formula  symmetry  system  functional  result  observed
CoFe4SiB2  I4/mcm  (211)-oriented surface  r2SCAN meta-GGA  surface energy 2.4 J/m^2  -
Al2Zn3S6  R3  -  HSE06 hybrid DFT  enthalpy of formation -1.1 eV/atom  -
Ga2SrSe4  Cccm  neutral gallium vacancy  r²SCAN+rVV10  vacancy-induced change in total magnetic moment 1 μB  -
ZnCu2GeSe2S2  C2  elements: metals  r2SCAN meta-GGA  formation energy of the most stable exchange antisite pair 0.21 eV  -
GaPd4Ge3  Pm  -  r2SCAN meta-GGA  total magnetic moment per atom 0.0 μB/atom  -
CuLa3GeS7  P63  -  r2SCAN meta-GGA  atomic volume 23 A^3/atom  volume = 22.41 Å³/atom (296 K, diffraction)
PdZr2  I4/mcm  (110)-oriented surface  r²SCAN+rVV10  surface energy 2.1 J/m^2  -
NaSr8Cu15O16  C2/m  -  HSE06 hybrid DFT  enthalpy of formation -1.5 eV/atom  -